Comparing methods with experiment: volume

C14H10CuN2O8 (P-1)
- calculated, r²SCAN+rVV10: 9.03 Å³/atom
- lab: 9.48 Å³/atom (293 K, diffraction)
- lab: 9.38 Å³/atom (180 K, diffraction)

C16H4N2S2F6 (P-1)
- calculated, r²SCAN+rVV10: 11.49 Å³/atom
- calculated, rVV10: 11.68 Å³/atom
- calculated, HSE06+D3: 12.18 Å³/atom
- calculated, r²SCAN+D3(BJ): 11.73 Å³/atom
- lab: 11.86 Å³/atom (93 K, diffraction)

Th2Au (I4/mcm)
- calculated, MACE-MPA-0 (machine-learned potential): 28.12 Å³/atom
- calculated, PBEsol: 26.76 Å³/atom
- calculated, r²SCAN+rVV10: 27.49 Å³/atom
- calculated, PBE: 28.09 Å³/atom
- calculated, r²SCAN: 27.97 Å³/atom
- lab: 27.79 Å³/atom (diffraction)

B2 HfPt (Pm-3m)
- calculated, r²SCAN: 18.17 Å³/atom
- calculated, PET-OMat-S (machine-learned potential): 18.41 Å³/atom
- calculated, PBEsol: 17.88 Å³/atom
- calculated, CHGNet 0.3.0 (machine-learned potential): 18.47 Å³/atom
- calculated, rSCAN: 18.1 Å³/atom
- calculated, r²SCAN+rVV10: 18.01 Å³/atom
- calculated, LDA: 17.41 Å³/atom
- calculated, PBE: 18.5 Å³/atom
- lab: 16.85 Å³/atom (diffraction)

Zr2Co4P3 (P-62m)
- calculated, r²SCAN: 12.68 Å³/atom
- lab: 12.90 Å³/atom (diffraction)

LiSr4B3N6 (Im-3m)
- calculated, LDA: 13.9 Å³/atom
- calculated, r²SCAN: 14.74 Å³/atom
- calculated, PBE: 14.96 Å³/atom
- calculated, PET-OMAD-S (machine-learned potential): 14.38 Å³/atom
- calculated, HSEsol: 14.33 Å³/atom
- calculated, HSE06: 14.72 Å³/atom
- calculated, PBEsol: 14.45 Å³/atom
- calculated, SevenNet-l3i5 (machine-learned potential): 15.02 Å³/atom
- lab: 14.80 Å³/atom (diffraction)

GdNi3 (R-3m)
- calculated, PBE: 14.65 Å³/atom
- calculated, r²SCAN: 14.26 Å³/atom
- lab: 14.70 Å³/atom (diffraction)

LaNiBN (P4/nmm)
- calculated, PBE: 13.1 Å³/atom
- calculated, PET-MAD-S 1.6 (machine-learned potential): 12.88 Å³/atom
- calculated, r²SCAN: 12.98 Å³/atom
- calculated, PBEsol: 12.64 Å³/atom
- calculated, MACE-MPA-0 (machine-learned potential): 13.19 Å³/atom
- calculated, BLYP: 13.8 Å³/atom
- calculated, LDA: 12.36 Å³/atom
- calculated, PET-OMat-S (machine-learned potential): 13.05 Å³/atom
- lab: 13.29 Å³/atom (diffraction)

MoFe2P12 (Pbcn)
- calculated, r²SCAN: 14.42 Å³/atom
- lab: 14.39 Å³/atom (diffraction)

Li3GaF6 (C2/c)
- calculated, r²SCAN: 10 Å³/atom
- lab: 10.22 Å³/atom (293 K, diffraction)

BaCo(PO4)F (P212121)
- calculated, r²SCAN+U+rVV10: 12.99 Å³/atom
- calculated, r²SCAN+U: 13.23 Å³/atom
- lab: 13.10 Å³/atom (120 K, diffraction)

Sb2C4O5F12 (C2/c)
- calculated, r²SCAN+D4: 13.94 Å³/atom
- calculated, r²SCAN+rVV10: 13.51 Å³/atom
- calculated, rVV10: 14.13 Å³/atom
- calculated, HSE06+D3(BJ): 14.59 Å³/atom
- calculated, vdW-DF3-opt1: 13.72 Å³/atom
- calculated, PET-MAD-S 1.6+D3(BJ) (machine-learned potential): 13.65 Å³/atom
- calculated, r²SCAN+D3(BJ): 13.94 Å³/atom
- lab: 14.76 Å³/atom (diffraction)